Calculations on Ru4Si3Ge in R3, No. 146 (uniaxially strained by -1.2% along [1-100]) with r2SCANh yield a calculated bandgap energy of 0.57 eV.
Calculations on YLuTi2O7 in C2 with LMBJ yield a calculated bandgap energy of 4.66 eV.
Calculations on europium oxybromide in P4/nmm, No. 129 (uniaxially strained by +0.8% along [001]) with HSE06+D3(BJ) (remark: doubtful) yield a calculated bandgap energy of 2.24 eV.
Calculations on Mg4Zn3CdSe8 in C2, No. 5 with HSE06 yield a calculated bandgap energy of 2.84 eV.
With SCAN+rVV10, we obtain for LT-TiPtGe (under +3.6% shear between [001] and [110]) a calculated bandgap energy of 1.04 eV.
With HSE06, we obtain for TiZn2Al5 in C2/m, No. 12 (biaxially strained by -1% in the (010) plane) a calculated bandgap energy of 0.00 eV.
With HSE12s, we obtain for SiMnSe4 in C2/m (+1% biaxial strain in the (100) plane) a calculated bandgap energy of 0.00 eV.
With sX-LDA, we obtain for CsKO2 in C2/c, No. 15 a calculated bandgap energy of 3.23 eV.
Calculations on Mn2RuGa in P4/mmm, No. 123 (under 4 GPa pressure) with PBEsol yield a calculated bandgap energy of 0.00 eV.
Calculations on SiHBr3 in P6_3, No. 173 with revM06 yield a calculated bandgap energy of 7.65 eV.
Calculations on C6H10N22O4 in P-1 with HSE12s yield a calculated bandgap energy of 4.05 eV.
Calculations on Ce2Ru2Al2C in C2/m (-1.5% uniaxial strain along [100]) with r2SCAN+SOC yield a calculated bandgap energy of 0.00 eV.
Measurements on AgNbO3 (phase not stated) find a band gap of 2.9 eV. With PBEsol, we obtain for silver niobium oxide in C2/m, No. 12 a calculated bandgap energy of 1.69 eV.
With DD-RSH-CAM, we obtain for cobalt trichloride in C2/m, No. 12 a calculated bandgap energy of 4.36 eV.
Experimentally, Ba2BiTaO6 (R-3) has a band gap of 3.2 eV (film, 40 nm, optical absorption). Calculations on monoclinic Ba2BiTaO6 (uniaxially strained by +1.5% along [001], zero transverse strain) with evGW0@PBEsol yield a calculated bandgap energy of 3.56 eV.
With SCC-DFTB+LJ (tight binding), we obtain for C34H26 in P-1, No. 2 (under 0.5 GPa pressure) a calculated bandgap energy of 2.22 eV.